DFT results

Calculations on aktashite (Cu6Hg3As4S12) with PBEsol yield a lattice parameter a of 13.63 Å, a lattice parameter c of 9.249 Å, a D_calc of 5.581 g/cc, a mean nearest-neighbour (NN) spacing of 2.299 Å, a shortest bond length from Hg to its first coordination sphere of 2.522 Å and a longest Hg–neighbour distance in the first coordination sphere of 2.563 Å. Experiment gives it a = 13.75, c = 9.36 Å (diffraction) and a density of 5.5 g/cm³ (aktashite, experimental density).